When a (100)-oriented surface of cobaltite (CoAsS) is calculated with RPBE (remark: on (100), C next to Co, O to As), the RPBE dissociative adsorption energy of CO2 (adjacent fragments) is 0.87 eV. We ran r2SCAN on HgGa2O4 (space group Fd-3m) and found that its total magnetic moment per atom is 0.0 μB per atom. When BaCu2SnS4 (space group I222, no. 23) is calculated with r2SCAN, the cell volume per atom is 24 Å3/atom. When TaRhSi (space group Pnma, no. 62) is calculated with r2SCAN, the G is 132 GPa and the modulus of elasticity is 337 GPa. We ran r2SCAN on Li3Bi3Si2O10 (space group Pc) and found that its bulk elastic modulus is 45 GPa. When the neutral V(Cu) defect in Cu2CdGeS4 (space group I-42m, no. 121) (at the Cu-rich extreme) is calculated with r2SCAN, the energy of formation is 0.6 eV. When Sn5Te6 (space group R-3m, no. 166) is calculated with r²SCAN+rVV10, the bulk elastic modulus is 36 GPa. When TmNi4As2 (space group P42/mnm, no. 136) is calculated with r2SCAN, the volumetric mass density is 9.65 g/cm³ and the total DOS at the Fermi energy is 0.66 per eV per atom. When Ca8La8Mn7Fe8TiO48 (space group P1, no. 1) is calculated with r²SCAN+U, the volumetric mass density is 5.62 g/cm³ and the formation energy with respect to competing phases is 2 meV per atom. When Ti5Si2C3 MAX phase is calculated with r2SCAN, the crystal elongation from the Wulff construction is 1.38, the equilibrium morphology flatness is 1, the relative area of the most exposed facet family in the Wulff construction is 44.9 %, the area-averaged γ of the equilibrium crystal shape (ECS) is 2.24 J/m^2, the 5 nm particle formation energy is -0.673 eV atom⁻¹ and the ECS sphericity is 0.91. We ran r²SCAN+rVV10 on SnAs3 (space group R-3m, no. 166) and found that its calculated bandgap energy is 0.0 eV. We ran r²SCAN+rVV10 on CuCd2BSe4 (space group I-4, no. 82) and found that its volumetric mass density is 5.83 g/cm³, its formation energy with respect to competing phases is 49 meV per atom and its cohesive energy is 3.40 eV atom⁻¹. We ran r²SCAN+rVV10 on Cu2HgSe3 (space group Cc) and found that its volumetric mass density is 6.98 g/cm³, its formation energy with respect to competing phases is 36 meV per atom, its cohesive energy is 3.03 eV atom⁻¹ and its total DOS at the Fermi energy is 0.66 per eV per atom. When the (0001) Y6TeO12 surface (space group R-3, no. 148) is calculated with the study of adsorption in HSE06+D4 (starting from r²SCAN's structures), the ΔE_ads of H (HSE06-D4) is 0.316 eV. When a dilute Mn solute in Sc15MnC8 (space group P3m1, no. 156) is calculated with r2SCAN, the enthalpy of solution of the dopant is 0.74 eV, the dopant solution energy at the solubility limit is 0.82 eV, the change in supercell volume induced by a single dopant atom is -6.8 Å3 and the Eb (solute–vacancy) is 0.13 eV. When LiBaAs (space group P-6m2) is calculated with r²SCAN+rVV10, the cell volume per atom is 27 Å3/atom. We ran r2SCAN on CaNiSi (space group P4/nmm) and found that its volumetric mass density is 3.82 g/cm³, its formation energy with respect to competing phases is 15 meV per atom, its cohesive energy is 4.38 eV atom⁻¹ and its total DOS at the Fermi energy is 0.64 per eV per atom. When K2GeOS2 (space group Cmc21) is calculated with HSE06, the calculated bandgap energy is 3.6 eV. We ran r2SCAN on the (10-1) Th3RuTe2 surface (space group C2/m, no. 12) and found that its work function Φ is 3.3 eV. When siliceous ferrierite (SiO2) (space group Immm, no. 71) is calculated with DD-r²SCANH, the DD-r2SCANH minimum direct gap minus fundamental gap is 0.00 eV. We ran a hydrogen-like model (on r²SCAN's band mass) on the Ag(i) defect in β′-Mg9Si5 (remark: a hydrogen-like estimate) and found that its donor ionisation energy (EC − ED) is 0.00 eV and its distance of the deepest charge transition level from the closer band edge is 0.00 eV. When Sr4As2O (space group I4/mmm, no. 139) is calculated with an estimate of Ce³⁺'s light (r²SCAN+U ΔSCF and a learned potential's force constants), the predicted Stokes shift ΔS of the Ce³⁺ activator is 0.19 eV and the predicted full width at half maximum of each of the two Ce³⁺ emission sub-bands at 300 K is 175 meV. We ran r²SCANh on BaVTeO6 (space group P-31c, no. 163) and found that its largest atom-resolved magnetic moment is 0.80 μ_B, its saturation magnetisation μ_0M_s is 0.00 T and its E(lowest non-FM order) − E(FM) is -6 meV per magnetic atom. When Ta4AlC2 (space group Cmcm, no. 63) is calculated with r2SCAN, the total magnetic moment per atom is 0.0 μB per atom.